Simulation summary

Cd2HgSeTe2 (I-4m2) by revPBE+D3(BJ) (remark: without LO-TO splitting) -> highest-frequency Γ mode without LO–TO splitting 176 cm-1
PdMoSe4 (P2/m) by r2SCAN+rVV10 -> atomic volume 21.1 A^3/atom
LaAlRu (Imma), +2.25% (001) biaxial strain by DFT (PBE) -> first-shell La bond distance (max.) 2.763 Å, lattice strain perpendicular to the (001) planes -2.109 %
Ti2Si3C5 (R3m), +1.6% uniaxial strain along [1-100], other dimensions held by r2SCAN meta-GGA -> average nearest-neighbor distance ⟨d_NN⟩ 1.930 Å, minimum distance from C to its nearest neighbors 1.864 Å, first-shell C bond distance (max.) 2.098 Å
CaSn (Cmcm), -1% uniaxial strain along [001] by WC (remark: doubtful) -> average band velocity magnitude at E_F 4.171 10⁵ m/s
ordered AlSe0.75S0.25 (P3m1), under uniaxial strain of +0.5% in the [11-20] direction by PBE+D3(BJ) -> cell length a 3.685 Å, cell parameter along the c axis 16.15 Å, crystallographic density D_x 3.285 g/cc, average nearest-neighbor distance ⟨d_NN⟩ 2.417 Å, minimum distance from Se to its nearest neighbors 2.439 Å, first-shell Se bond distance (max.) 2.443 Å
LiMg2Pt (Fm-3m) by DFT (PBE) -> E_form -0.62 eV atom⁻¹
Li2MnV3O8 (R3m) by DFT (PBE) (remark: doubtful: the gap is so narrow that the bands may be inverted) -> directionally averaged hole effective mass (harmonic mean) 2.465 m_0
Ni2B (I4/mcm), -1% (110) biaxial strain by DFT (PBE) -> calculated E_gap 0.00 eV [expt.: unstrained Ni2B (I4/mcm): band gap = 0 eV (metallic, no gap)]
CoNiSi4 (R-3m), +4.5% axial strain along [0001] at fixed cross-section by DFT (PBE) -> average nearest-neighbor distance ⟨d_NN⟩ 2.351 Å, minimum distance from Ni to its nearest neighbors 2.370 Å, first-shell Ni bond distance (max.) 2.446 Å
TaWN2 (Pmm2), -3% (100) biaxial strain by DFT (PBE) -> atomic volume 10.1 A^3/atom
beta-Sn3N4 (P6_3/m), under uniaxial strain of +1.5% in the [0001] direction by DFT (PBE) -> cell length a 8.903 Å, cell parameter along the c axis 3.523 Å, crystallographic density D_x 5.659 g/cc, average nearest-neighbor distance ⟨d_NN⟩ 2.056 Å, minimum distance from N to its nearest neighbors 2.047 Å, first-shell N bond distance (max.) 2.079 Å [expt.: unstrained Sn3N4 (γ, spinel, Fd-3m): density = 7.42 g/cm³]
GaSe (P-6m2) by PBE+D3(BJ) -> shear modulus (VRH average) 19.43 GPa, Hill-averaged Young's modulus 48.19 GPa, ΔE relative to R3m 0.28 meV per atom
NiCu7 (C2/m), +1.2% (001) biaxial strain by PET-OMat-S (machine-learned potential) -> atomic volume 11.8 A^3/atom
Na2ZnS2 (P2_1/c) by HSE06@PBE -> calculated E_g^dir 3.307 eV
ordered Ge1.25Si0.75C (Pm) by DFT-LDA -> average DOS within approximately ±0.4 eV of the Fermi level 0.065 states/eV per atom
SnGeSi (Imm2) by AM05 -> average DOS within approximately ±0.2 eV of the Fermi level 0.073 states/eV per atom
Na2Cr2MnO7 (P-42_1m) by PBE+U -> atomic volume 15.5 A^3/atom
Mg2PBr (P-6m2), +3% shear strain between [1-100] and [11-20] by MACE-MPA-0+D3(BJ) (machine-learned potential) -> E(ε) − E(0) -0.051 meV per atom, shear component of the stress tensor -0.030 GPa
AlB2-type MoB2 by SCAN -> atomic volume 8.7 A^3/atom [expt.: volume = 8.27 Å³/atom (diffraction)]
Pb3SeTe2 (P-3m1) by DFT-LDA -> atomic volume 31.2 A^3/atom
ordered W0.5Mo0.5Si2 (I4_1/amd) by DFT (PBE) -> average DOS within approximately ±0.4 eV of the Fermi level 0.121 states/eV per atom
ScNbO4 (P-4m2) by HSEsol -> calculated E_gap 3.27 eV [expt.: ScNbO4 (P2/c): optical gap = 4.8 eV (from a fit with excitons, not a Tauc plot, at room temperature, by diffuse reflectance, on a powder)]
Nb7Pt6 (R-3m) by DFT (PBEsol) -> E_form -0.50 eV atom⁻¹
NbB2 (P6/mmm), on the lattice of VB2 by r2SCAN+rVV10 -> second-order elastic constant C13 433.7 GPa, second-order elastic constant C33 929.2 GPa, second-order elastic constant C44 436.1 GPa, Poisson's ratio from the Hill-averaged bulk and shear moduli 0.249, aggregate compressional wave velocity V_P 11.46 km s⁻¹, transverse elastic wave velocity in the polycrystal 6.630 km s⁻¹
CsCdBr3 (P63/mmc), +5.4% shear strain between [11-20] and [1-100] by HSE06@PBE -> calculated E_g^dir 3.913 eV [expt.: unstrained CsCdBr3 (P63/mmc): optical gap = 4.1 eV (experimental value quoted from earlier work)]
SnSTe (R3m) by DFT (PBEsol) -> E_form -0.05 eV atom⁻¹
ordered Mg0.8Cd0.2O (I4/m) by r2SCAN meta-GGA -> CBM effective mass 0.33 m_0
4H-SiC (P63mc), +0.8% biaxial strain in the (11-20) plane by DFT (PBEsol) -> directionally averaged hole effective mass (harmonic mean) 0.688 m_0, E(ε) − E(0) 1.912 meV per atom, half-trace of the in-plane stress tensor (compression negative) 4.309 GPa [expt.: unstrained SiC (4H, P63mc): hole mass = 1 m_e (300 K)]
Mg3ZnN (Pm-3m) by PET-OMat-S (machine-learned potential) -> bulk elastic modulus 74 GPa
ordered Hg0.8Zn0.2Se (R3m), +2% axial strain along [0001] at fixed cross-section by DFT (PBEsol) -> E(ε) − E(0) 2.931 meV per atom, stress along the uniaxial loading direction (positive for tension) 1.739 GPa
NaMnAs (P4/nmm), -1.2% (110) biaxial strain by DFT-LDA -> largest on-site spin moment 3.631 μ_B, E(ε) − E(0) 1.745 meV per atom, half-trace of the in-plane stress tensor (compression negative) -1.304 GPa [expt.: unstrained NaMnAs (P4/nmm): ordered moment = 4.01 μB (powder, for Mn, 14 K, neutron diffraction)]